Calculated properties

MS-PBEl gives WInO₄ (space group Cmmm, no. 65) (under biaxial strain of +1% in the (001) plane) a density of states within about 0.2 eV of the Fermi energy of 0.197 states/eV per atom, a strain energy per atom of 2.001 meV/atom and a mean in-plane stress (negative in compression) of 2.924 GPa.

DFT (r2SCAN) gives CuAg2C3N3SeS2 (space group Cm) a conduction-band effective mass of 0.54 mₑ.

HISS predicts that Ni₂Te (space group P6₃/mmc, no. 194) has a computed band-gap energy of 0.00 eV.

DFT (PBEsol) gives ZrNbMoCu (space group F4̄3m, no. 216) a density of states within about 0.2 eV of the Fermi energy of 0.867 states/eV per atom, an average Fermi velocity of 3.806 10⁵ m/s, a Hill shear modulus of 48.94 GPa, a Young's modulus (Voigt–Reuss–Hill average) of 134.2 GPa, an elastic constant C11 of 219.7 GPa and an elastic constant C12 of 151.1 GPa.

DFT (PBEsol) predicts that HfZrV₁₀ (space group C2/m, no. 12) (under biaxial strain of +1.6% in the (001) plane) (remark: doubtful) has a strain energy per atom of 2.401 meV/atom.

HSE06+BSE predicts that Mg₃CdO₄ (space group P6̄m2, no. 187) has an Eb (lowest direct exciton) of 0.499 eV, a spectral position of the lowest-energy bright exciton of 2.657 eV and a real part of the complex refractive index at 589 nm with excitonic effects of 1.971.

hybrid DFT (HSE06) predicts that CsHgBiF6 (space group P312) (remark: doubtful) has a hole effective mass (harmonic mean over directions) of 4.878 mₑ.

LAK predicts that Mg₃Pb₃Se₅Te (space group P3m1, no. 156) has a conduction-band effective mass of 0.69 mₑ.

DFT (PBEsol) gives Li₂SnGeSe₃S (space group Cm, no. 8) a conduction-band effective mass of 0.33 mₑ.

r2SCAN+D3(BJ) gives CsScTe₂ (space group P6₃/mmc, no. 194) a ΔEf of -1.49 eV atom⁻¹.

HSE12s gives In₄NPAs₂ (space group P4̄2m, no. 111) an elastic constant C33 of 109.5 GPa, an elastic constant C44 of 43.60 GPa, a Poisson's ratio (Voigt–Reuss–Hill average) of 0.302, an estimated Vickers hardness (empirical correlation) of 5.284 GPa, a vL (polycrystal) of 4.651 km s⁻¹ and a shear sound speed (polycrystalline) of 2.479 km s⁻¹.

r2SCAN+rVV10 gives ScPt5P (space group P4/mmm) an atomic volume of 15.5 Å3/atom.

DFT (r2SCAN) gives GaAl₃N₄ (space group P3m1, no. 156) (at 5 GPa) (remark: without LO-TO splitting) an ω_max(Γ) of 855 cm⁻¹.

DSH predicts that LaFBr2 (space group P63/mmc) (+1.5% uniaxial strain along [11-20], other dimensions held) has a computed lowest direct band-gap energy E_dir of 6.487 eV.

PET-MAD-S 1.6 (machine-learned potential) predicts that Zr2TiN (space group Immm) has a Hill shear modulus of 76.54 GPa, a Young's modulus (Voigt–Reuss–Hill average) of 189.8 GPa, a Poisson's ratio (Voigt–Reuss–Hill average) of 0.240, a vL (polycrystal) of 6.135 km s⁻¹, a shear sound speed (polycrystalline) of 3.589 km s⁻¹ and an elastic-constant Debye temperature TD of 460.2 K.

PBEsol+D3 gives wurtzite CdSe (at 6 GPa) an atomic volume of 25.4 Å3/atom. In experiments on CdSe (P63mc) at ambient pressure, the volume is 28.05 Å³/atom (diffraction).

DFT (PBEsol) gives Mg₃Zn₂S₂SeTe₂ (space group Cm, no. 8) a conduction-band effective mass of 0.17 mₑ.

DFT (r2SCAN) gives LuCuO₂ (space group P6₃/mmc, no. 194) (under biaxial strain of -1% in the (101̄0) plane) a wavenumber of the lowest-lying optical phonon at the Brillouin zone centre (negative if imaginary) of 24.70 cm⁻¹, a ⟨ε∞⟩ of 4.830 and a zero-frequency electronic refractive index (directional average) of 2.198.

DFT (r2SCAN) gives GaAlS₂Se (space group Cm, no. 8) (under biaxial strain of -0.5% in the (100) plane) a wavenumber of the lowest-lying optical phonon at the Brillouin zone centre (negative if imaginary) of 91.72 cm⁻¹, a ⟨ε∞⟩ of 5.308 and a zero-frequency electronic refractive index (directional average) of 2.304.

HSE06+BSE gives ZnHfO₃ (space group R3c, no. 161) (uniaxial [11̄00] strain of -0.75%) a real part of the complex refractive index at 589 nm with excitonic effects of 2.170.

DFT (LDA) gives MgCuZnCdSe₄ (space group I4̄, no. 82) (at 4 GPa) an atomic volume of 22.2 Å3/atom.

r2SCAN+rVV10 gives TaWS₂Te₂ (space group P3m1, no. 156) a density of states within about 0.2 eV of the Fermi energy of 0.535 states/eV per atom.

DFT (r2SCAN) predicts that CdInAlSe4 (space group I-4) has an atomic volume of 28.0 Å3/atom.

DFT (PBEsol) gives Cs₂Na₃AgF₆ (space group C2, no. 5) a bulk modulus B0 of 37 GPa.